First-principles data

O$_4$ScTa (space group Cmc2$_1$) was studied in DFT (PBEsol), where its E$_f$ equals -3.11 eV/atom.

Within r2SCAN meta-GGA, a neutral O vacancy (next to 1 Sn and 1 Zr) in Ba2ZrSnO6 (space group P4/mmm) (30-atom cell, from the pure elements) is found to have an E$_{form}$ of 4.82 eV.

Within HSE06@PBE, the (11-20) face of Cd$_2$MgS$_4$Zn (space group P3m1) (10.0 Å film) is found to have an electron affinity of 3.60 eV.

The point defect $\mathrm{H_{i}}$[0] in CoNiSi$_4$ (space group P4/mmm) (24-atom cell) was studied in DFT (PBEsol), where its maximum change in position of a host atom equals 0.226 Å.

A free-standing 2D crystal of 2H-SSeW (2 layers) was studied in r2SCAN+rVV10, where its cleaving energy equals 0.42 J/m2.

The (11-20) face of OPYZn (space group R-3m) (3.8 Å film) was studied in DFT (PBEsol), where its calculated VBM–CBM gap equals 1.81 eV.

Within HSE06@PBE, the point defect $\mathrm{V_{Se}}$[0] (site 2 of 3) in MoSSe (space group Cm) (27-atom cell) is found to have a calculated gap between the highest occupied and lowest unoccupied levels of 0.853 eV.

The point defect $\mathrm{W_{Nb}}$[0] in C$_4$Nb$_3$W (space group Pm-3m) (32-atom cell, from the pure elements) was studied in DFT (PBEsol), where its E$_{form}$ equals 1.67 eV.

The (11-20) surface of Ga2PAs (space group P3m1) (4.0 Å film) was studied in DFT (PBEsol), where its electron affinity equals 3.82 eV.

The (11-20) face of BrCs$_4$P (space group R-3m) (6.2 Å film) was studied in r2SCAN meta-GGA, where its IP equals 1.65 eV.

Experiment gives BLiO2 (P21/c) an optical gap of 7.56 eV (vacuum-UV transmission cutoff). Within HSE06@PBE, γ-BLiO$_2$ is found to have a calculated VBM–CBM gap of 9.15 eV.

V2MnCo (space group P4/mmm) was studied in MACE-MPA-0 (machine-learned potential) (remark: without LO-TO splitting), where its maximum zone-center phonon frequency (no LO-TO splitting) equals 296 1/cm.

Within r2SCAN meta-GGA, the point defect $\mathrm{V_{Zn}}$[0] (site 1 of 4) in GeN$_8$Si$_3$Zn$_4$ (space group P1) (32-atom cell, from the pure elements) is found to have an E$_{form}$ of 5.20 eV.

Within DFT (PBE), the (001) face of scheelite-type BaO$_4$W (space group I4$_1$/a) (6.5 Å film) is found to have a surface formation energy of 0.33 J/m2.

As measured, Li (Fm-3m) has a volume of 21.35 Å³/atom (diffraction). Within PET-OMat-S (machine-learned potential), face-centered cubic Li is found to have a volume of 20.1 Å³ per atom.

Experiment gives bulk Al2O3 (θ, C2/m) a band gap of 7.4 eV. Within DFT (PBE), the (100) face of θ-Al$_2$O$_3$ (11.6 Å film) is found to have a calculated VBM–CBM gap of 4.31 eV.

A neutral Sc vacancy (site 1 of 2) in Sc2InAl3N6 (space group Amm2) (24-atom cell) was studied in DFT (PBEsol) (remark: doubtful: the moment doesn't fit the electron count, so bands are partly filled on this k-mesh), where its total magnetic moment per cell equals 1.742 Bohr magnetons and its maximum atom-resolved spin moment equals 0.542 Bohr magnetons.

Within DFT (PBEsol), vanadium incorporated on the Ti sublattice in Cl6KRbTi (space group F-43m, #216) (1 in 4) is found to have a calculated widest DOS gap near the Fermi level E$_F$ of 1.175 eV and a calculated gap between the highest occupied and lowest unoccupied levels of 0.000 eV.

fcc Pt was studied in r2SCAN meta-GGA (remark: doubtful), where its density of states within about 0.4 eV of the Fermi energy equals 1.454 states/eV per atom.

Within HSE06@PBE, α-cristobalite-like CO$_2$ (space group P4$_1$2$_1$2) is found to have a calculated VBM–CBM gap of 8.97 eV.

In the lab, undoped N4Si3 (amorphous) shows a band gap of 5.0 eV (298 K). The point defect $\mathrm{O_{N}}$ in willemite-II N$_4$Si$_3$ (6.25% O) was studied in GFN1-xTB (tight binding), where its calculated widest DOS gap near the Fermi level E$_F$ equals 3.892 eV and its calculated gap between the highest occupied and lowest unoccupied levels equals 0.000 eV.

As measured, CuInTe2 (I-42d) has a formation enthalpy of -107.1 kJ/mol, or -0.2775 eV/atom. CuInTe$_2$ (space group I-42d) was studied in MACE-MPA-0 (machine-learned potential), where its E$_f$ equals -0.30 eV/atom.

Within PET-OMat-S+D3(BJ) (machine-learned potential), orthorhombic ordered CdS0.25Te0.5Se0.25 (space group Pmm2, no. 25) is found to have an E$_f$ of -0.46 eV/atom.

Within DFT (PBE), the (11-20) surface of Cs2BrCl (space group R-3m) (10.0 Å film) is found to have a calculated E$_g$^dir of 4.000 eV.

Measurements on In2O3 (Ia-3) find an electron affinity of 4.45 eV. Within DFT (PBE), the (0001) face of rhombohedral In$_2$O$_3$ (9.7 Å film) is found to have an electron affinity of 5.17 eV.

The (100) face of GeSiW (space group I4mm) (9.8 Å film) was studied in DFT (PBEsol), where its workfunction equals 4.91 eV.

Within DFT (PBE), the (0001) face of dhcp Co (10.1 Å film) is found to have a density of states within about 0.2 eV of the Fermi energy of 0.975 states/eV per atom, a spin polarisation of the electronic states near the Fermi level of -67.55 % and a maximum atom-resolved spin moment of 1.757 Bohr magnetons.

The point defect $\mathrm{Pt_{Co}}$ in CsCl-type CoSi (25% Pt) was studied in DFT-LDA, where its total magnetic moment per cell equals 0.108 Bohr magnetons and its maximum atom-resolved spin moment equals 0.035 Bohr magnetons.

Al substituting for Si (site 2 of 4) in SiGe (space group Cm) (1 in 16) was studied in AM05 (remark: doubtful: it includes the strain energy of another functional's geometry), where its ΔE$_{sub}$ equals 0.65 eV.

Within AM05, Ti4SnGeO12 (space group C222) is found to have a harmonic mean of the directional hole effective masses of 2.646 m₀.

Within revPBE, the (11-20) surface of GaAlPSb (space group R3m) (6.2 Å film) (remark: doubtful: so small a gap may close between the k-points) is found to have a calculated VBM–CBM gap of 0.08 eV.

CsGe$_2$I$_6$K (space group R3m) was studied in r2SCAN meta-GGA, where its E$_f$ equals -1.02 eV/atom.